In the lab, GePd (Pnma) shows a volume of 15.75 Å³/atom (diffraction). With MACE-MPA-0 (a learned potential that was trained on PBE), at its own relaxed structure and not DFT's, we obtain for MnP-type GePd a mean atomic volume of 16 Å³/atom.
In experiments on Lu (P63/mmc), the volume is 29.69 Å³/atom (diffraction). Calculations on Lu [P63/mmc] with BEEF-vdW yield a mean atomic volume of 29 Å³/atom.
Measurements on InLiS2 (Pna21) find a volume of 22.43 Å³/atom (diffraction). With HSEsol, we obtain for beta-NaFeO2-type InLiS2 a mean atomic volume of 22 Å³/atom.
Experimentally, Zr2Ag (I4/mmm) has a volume of 21.08 Å³/atom (diffraction). Calculations on Zr2Ag [I4/mmm] with r²SCAN+D3 yield a mean atomic volume of 21 Å³/atom.
As measured, BF4Na (Cmcm) has a volume of 12.11 Å³/atom (diffraction). Calculations on ferruccite (BF4Na) [Cmcm] with revTPSS yield a mean atomic volume of 13 Å³/atom.
Measurements on InP2Se6Tl (P-1) find a volume of 26.06 Å³/atom (175 K, diffraction). With DFT (LDA), we obtain for InP2Se6Tl [P-1] a mean atomic volume of 25 Å³/atom.
Measurements on B5CdK3O10 (P21/c) find a volume of 13.75 Å³/atom (296 K, diffraction). Calculations on B5CdK3O10 [P21/c] with r²SCAN+D3 yield a mean atomic volume of 13 Å³/atom.
In the lab, CCoO3 (R-3c) shows a volume of 9.39 Å³/atom (diffraction). Calculations on CCoO3 [R-3c] with MS2 yield a mean atomic volume of 9 Å³/atom.
Calculations on B20Eu9MgO41S2 [P63/m] with RPBE (remark: it relaxed far from the starting structure) yield a mean atomic volume of 11 Å³/atom.
In experiments on PbSe (Fm-3m), the volume is 28.45 Å³/atom (120 K, diffraction). With RPBE, we obtain for rock-salt PbSe [Fm-3m] a mean atomic volume of 31 Å³/atom.
With HSE06+D3, we obtain for MoSi2-type Al2Os a mean atomic volume of 13 Å³/atom.
As measured, Sr(NO3)2 (Pa-3) has a volume of 13.23 Å³/atom (diffraction). With DFT-r2SCAN, we obtain for Sr(NO3)2 [Pa-3] a mean atomic volume of 13 Å³/atom.